DFT results

Task: estimate the PBE+D3(BJ) result for monoclinic Hg5PbS6 in #6.
Answer: mean atomic volume 26.6 Å³ per atom

Experimentally, I2Mg (P-3m1) has a volume of 34.18 Å³/atom (150 K, diffraction).
Q: What does PBE+D3(BJ) give for rhombohedral I2Mg in #166?
A: The mean atomic volume is 33.6 Å³ per atom.

Task: estimate the PBEsol result for rhombohedral BaCdF4 in #166.
Answer: mean atomic volume 16.2 Å³ per atom

Q: What does Stillinger-Weber (force field) give for rhombohedral CdHg4S5 in #160 (-1.6% biaxial strain parallel to (0001))?
A: The mean atomic volume is 24.6 Å³ per atom.

Task: estimate the PBEsol result for W3Ge2Si4 in Fmm2 (-1.6% biaxial strain in the (010) plane).
Answer: mean atomic volume 13.5 Å³ per atom

When AuSn4 (Aea2) is measured, the volume is 24.84 Å³/atom (diffraction).
Task: estimate the PBEsol result for eta-AuSn4 in #68.
Answer: mean atomic volume 24.8 Å³ per atom

Task: estimate the PBE result for orthorhombic BCFe2Pt in #63.
Answer: mean atomic volume 9.9 Å³ per atom

Task: estimate the PBE result for tetragonal Ga2PSb in #115.
Answer: mean atomic volume 25.2 Å³ per atom

Task: estimate the LDA result for rhombohedral O4Sn3Zn in #160.
Answer: mean atomic volume 16.2 Å³ per atom

Experimentally, InN (P63mc) has a volume of 15.39 Å³/atom (diffraction).
Task: estimate the PBE result for rock-salt InN in Fm-3m.
Answer: mean atomic volume 13.2 Å³ per atom

Experimentally, unstrained O3PbZr (Amm2) has a volume of 14.36 Å³/atom (diffraction).
Q: What does PBEsol give for orthorhombic O3PbZr in #38 (uniaxial [010] strain of -1.5%)?
A: The mean atomic volume is 14.4 Å³ per atom.

Task: estimate the PET-OMat-S (machine-learned potential) result for hexagonal Co2Hg9K in #191 (uniaxial [1-100] strain of +2%).
Answer: mean atomic volume 25.2 Å³ per atom

In experiments on unstrained F3ISn2 (Cmcm), the volume is 22.97 Å³/atom (diffraction).
Task: estimate the PET-MAD-S 1.6 (machine-learned potential) result for orthorhombic F3ISn2 in #63 (uniaxial [100] strain of -0.5%).
Answer: mean atomic volume 22.9 Å³ per atom

Task: estimate the PBE result for γ′-CFe4 in #221 (uniaxial [111] strain of +3%).
Answer: mean atomic volume 10.9 Å³ per atom

Q: What does PET-MAD-S 1.6 (machine-learned potential) give for InGaSe2 in I222 (-1% biaxial strain in the (001) plane)?
A: The mean atomic volume is 25.8 Å³ per atom.

Q: What does PBEsol+D3 give for rhombohedral Cd5Se2Te3 in #160?
A: The mean atomic volume is 30.4 Å³ per atom.

Q: What does PBE give for monoclinic FeMnNi in #8?
A: The mean atomic volume is 11.0 Å³ per atom.

Task: estimate the PBEsol result for orthorhombic S4SnW in #74.
Answer: mean atomic volume 22.3 Å³ per atom

Q: What does r²SCAN give for trigonal C4Nb3Ti3 in #164 (external pressure of 10 GPa)?
A: The mean atomic volume is 12.2 Å³ per atom.

Task: estimate the r²SCAN result for monoclinic AlGa2O6Sc in #8.
Answer: mean atomic volume 10.8 Å³ per atom

Q: What does MACE-MPA-0 (machine-learned potential) give for triclinic AgAlCd2Te4 in #1?
A: The mean atomic volume is 34.5 Å³ per atom.

Q: What does MACE-MPA-0 (machine-learned potential) give for orthorhombic CdMgO6Sn2 in #31?
A: The mean atomic volume is 11.9 Å³ per atom.

Task: estimate the PBE+U result for orthorhombic Mn2O5Sc in #63.
Answer: mean atomic volume 12.0 Å³ per atom

In the lab, RbLaO2 (R-3m) shows a volume of 19.82 Å³/atom (diffraction).
Task: estimate the LDA result for RbLaO2 in R-3m.
Answer: mean atomic volume 18.7 Å³ per atom

Task: estimate the RPBE result for tetragonal HfO6RuSr2 in #87.
Answer: mean atomic volume 13.5 Å³ per atom

When Co2FeGa (Fm-3m) is measured, the volume is 11.80 Å³/atom (diffraction).
Task: estimate the PBEsol result for orthorhombic Co2FeGa in #65.
Answer: mean atomic volume 11.4 Å³ per atom

Q: What does r²SCAN give for monoclinic Hf2MoN4W in #12 (uniaxial [010] strain of +2.4%)?
A: The mean atomic volume is 11.0 Å³ per atom.

Task: estimate the LDA result for trigonal AlInN2 in #156 (uniaxial [0001] strain of -0.5%).
Answer: mean atomic volume 12.5 Å³ per atom

Q: What does PBEsol give for monoclinic Ge3Ni4Pt4Si5 in #6 (uniaxial [010] strain of +1.2%)?
A: The mean atomic volume is 13.9 Å³ per atom.

Task: estimate the MACE-MPA-0 (machine-learned potential) result for monoclinic Al2GeO7Si in #8.
Answer: mean atomic volume 10.8 Å³ per atom

Q: What does PBEsol give for rhombohedral HgMgSe2 in #166?
A: The mean atomic volume is 21.9 Å³ per atom.

Task: estimate the PBE result for FeGe2 in P4/mmm.
Answer: mean atomic volume 14.7 Å³ per atom